Computed values

Ga2InN3 (P-3m1), uniaxial [11-20] strain of +1% | PET-OMat-S+D3(BJ) (machine-learned potential) | average volume per atom 11 Å³/atom
Ba2InSbSe5 (Cmc21), biaxial ε∥ = +3%, (001) plane | DFT-LDA | average volume per atom 29 Å³/atom [observed: unstrained Ba2InSbSe5 (Cmc21): volume 29.56 Å³/atom (153 K, diffraction)]
Pb2Sn4SSe5 (Cm) | SCAN | average volume per atom 28 Å³/atom
Y2ScBiO6 (R3) | DFT (PBEsol) | average volume per atom 14 Å³/atom
In3GaSe4 (P3m1), biaxial ε∥ = +0.5%, (0001) plane | rev-vdW-DF2 | average volume per atom 29 Å³/atom
zinc-blende CdTe (F-43m) | LAK | average volume per atom 37 Å³/atom [observed: volume 34.01 Å³/atom (diffraction)]
Li2TiMoO6 (R3) | DFT (PBEsol) | average volume per atom 10 Å³/atom
MoFeAl6 (C2/m), biaxial ε∥ = -1.2%, (100) plane | MACE-MPA-0 (machine-learned potential) | average volume per atom 14 Å³/atom
ScInN2 (Pmm2), biaxial ε∥ = -1.5%, (001) plane | MACE-MPA-0 (machine-learned potential) | average volume per atom 12 Å³/atom
Gd2Ni14Sn3 (R3m) | PBE+U | average volume per atom 14 Å³/atom
α-Zr | r2SCAN meta-GGA | average volume per atom 24 Å³/atom [observed: volume 23.28 Å³/atom (diffraction)]
rock-salt LaP (Fm-3m) | DFT (PBE) | average volume per atom 28 Å³/atom [observed: volume 27.18 Å³/atom (diffraction)]
HgCdSe2 (P3m1), at 4 GPa | rev-vdW-DF2 | average volume per atom 28 Å³/atom
wurtzite AlAs (P63mc) | rev-vdW-DF2 | average volume per atom 23 Å³/atom [observed: AlAs (F-43m): volume 22.67 Å³/atom (diffraction)]
PbTiO2S (Pmm2) | DFT (PBEsol) | average volume per atom 16 Å³/atom
Co4SiGe (P-6m2) | DFT (PBEsol) | average volume per atom 11 Å³/atom